DFT results

DFT (LDA) gives anatase HfO2 a cell volume per atom of 13.3 Å^3/atom. Experiment gives HfO2 (P21/c) a volume of 11.53 Å³/atom (diffraction).